r²SCAN run on monoclinic In2 O12 Ti5 (C2/m, monoclinic) finished: net magnetic moment = 0.00 μB/atom
r²SCAN run on Ni18ZnGa11Al6 (P-62m) finished: formation energy = -0.42 eV/atom
r²SCAN run on Ru3Pt (R-3m) finished: formation energy = 0.01 eV/atom
r²SCAN+DMFT at 600 K with a fixed double counting, paramagnetic run on Co11Ga (P-3m1), double counting: fixed, kelvin: 600 finished: paramagnet's gap by DMFT = 0.0 eV
r²SCAN run on tetragonal Ho1 O6 Os1 Sr2 (I4/m, tetragonal) finished: density = 7.58 g/cm³, energy above competing phases = 8 meV/atom
r²SCAN run on GaBAs2 (I-42d) finished: net magnetic moment = 0.00 μB/atom
r²SCAN run on W2Mo2C3 (P63/mmc), (10-11) surface finished: surface energy = 3.34 J/m2
r²SCAN+rVV10 run on EuCuSb (P63/mmc) finished: shear modulus = 39 GPa, Young's modulus = 96 GPa
r²SCAN run on KNaIn2S4 (R-3m) finished: energy above competing phases = 18 meV/atom
r²SCAN+rVV10 run on Ra2P2S6 (P-1) finished: net magnetic moment = 0.00 μB/atom
r²SCAN+rVV10 run on Rb2In2Te3Se (Fmm2) finished: computed band gap = 1.63 eV
r²SCAN run on monoclinic B32 Co3 Mn5 (P2/m, monoclinic), dilute solid solution of copper finished: heat of solution of Cu = 1.71 eV, heat of solution of Cu at saturation = 1.71 eV, change of volume by one atom of Cu = 1.9 Å³
r²SCAN run on rhombohedral C8 Cu1 Ge4 Nb16 Se8 (R3m, rhombohedral) finished: net magnetic moment = 0.00 μB/atom
r²SCAN run on AlF3 (P21/m) finished: computed band gap = 8.90 eV; vs measured: AlF3 (R-3c): band gap 11.0 eV (approximate value)
r²SCAN run on tetragonal B2 Be1 P4 Si1(211) surface (I-4, tetragonal) finished: surface energy = 1.51 J/m2
DD-r²SCANH with spin-orbit coupling run on chalcopyrite copper indium disulfide (I-42d, tetragonal) finished: computed band gap = 1.10 eV; vs measured: band gap 1.55 eV (chalcopyrite)
r²SCAN run on orthorhombic Ge2 K1 P3 Si1 (Pmc21, orthorhombic) finished: volume = 25.1 Å³/atom
r²SCAN+rVV10 run on hexagonal Bi1 Ge1 Rh3 (P-6m2, hexagonal) finished: formation energy = -0.22 eV/atom
the study of doping limits (r²SCAN, against HSE06's band edges) run on orthorhombic Al1 Li1 Mg1 P2 (Pna21, orthorhombic) finished: n-type doping limit below the conduction-band bottom = 1.20 eV
r²SCAN+U run on monoclinic Ge1 Ni3 O16 V4 (P2/m, monoclinic) finished: shear modulus = 46 GPa, Young's modulus = 120 GPa
r²SCAN+rVV10 run on InSn2Sb (R3m) finished: net magnetic moment = 0.00 μB/atom
r²SCAN+rVV10 run on monoclinic As1 Cl1 Se1 (P21/c, monoclinic) finished: volume = 28.1 Å³/atom
HSE run on Zn2NBr (Pnma) finished: formation energy = -0.47 eV/atom
r²SCAN+rVV10 run on Ba2FeS4 (Pnma) finished: density = 4.29 g/cm³, energy above competing phases = 30 meV/atom, cohesive energy = 4.72 eV/atom, states at Fermi level = 0.31 per eV per atom
DD-RSH-CAM with spin-orbit coupling run on triclinic Ga5V4O16(PO4)·H2O (P1, triclinic) finished: computed band gap = 8.07 eV
r²SCAN+rVV10 run on trigonal Al3 As4 Ga1 Ge4 O24(0001) surface (P-3, trigonal) (remark: about 1.2 eV less on a face of like energy) finished: semilocal electron affinity = 6.17 eV, semilocal ionisation energy = 9.52 eV
r²SCAN+rVV10 run on Ta2NiS6 (P-31m) finished: bulk modulus = 43 GPa
r²SCAN+U run on monoclinic Ni1 O8 P2 Ti1 (P21/m, monoclinic), element: Li finished: mean binding energy of Li in the voids = 2.54 eV, mean voltage on filling with Li = 2.54 V, swelling on filling with Li = 1.1 %, energy above rivals once filled with Li = 52 meV per atom
r²SCAN run on Li6Ba2MgO6 (R-3) finished: formation energy = -2.22 eV/atom
r²SCAN run on monoclinic B5 Gd2 (P21/c, monoclinic) finished: volume = 12.8 Å³/atom; vs measured: volume 12.79 Å³/atom (diffraction)
r²SCAN run on triclinic Ca1 O28 Si8 Tc1 Y6(-221) surface (P1, triclinic) (remark: may be polar) finished: surface energy = 1.21 J/m2
r²SCAN run on rhombohedral As2 Cd4 La2 Na2 S2 Se3 (R3m, rhombohedral) finished: density = 5.00 g/cm³, energy above competing phases = 47 meV/atom, cohesive energy = 3.46 eV/atom, states at Fermi level = 0.01 per eV per atom